DFT results

We ran GGA-PBEsol on InGaAlAs3 [P3m1] and found that its ΔHf is -0.29 eV atom⁻¹. We ran HSE06@PBE on CuAu-ordered GaP0.5As0.5 (under uniaxial strain of +0.5% in the [001] direction) and found that its theoretical energy gap is 1.83 eV. In experiments on unstrained GaP0.5As0.5 (alloy, F-43m), the band gap is 2.0 eV (300 K). We ran DFT-LDA on Ba2RuTaO6 [Fm-3m] (remark: doubtful: it includes the strain energy of another functional's geometry) and found that its ΔHf is -2.92 eV atom⁻¹. When PbCl2-type strontium fluoride is calculated with SevenNet-l3i5 (machine-learned potential), the atomic volume is 15.4 Å3/atom. When SrF2 (Fm-3m) is measured, the volume is 16.26 Å³/atom (diffraction).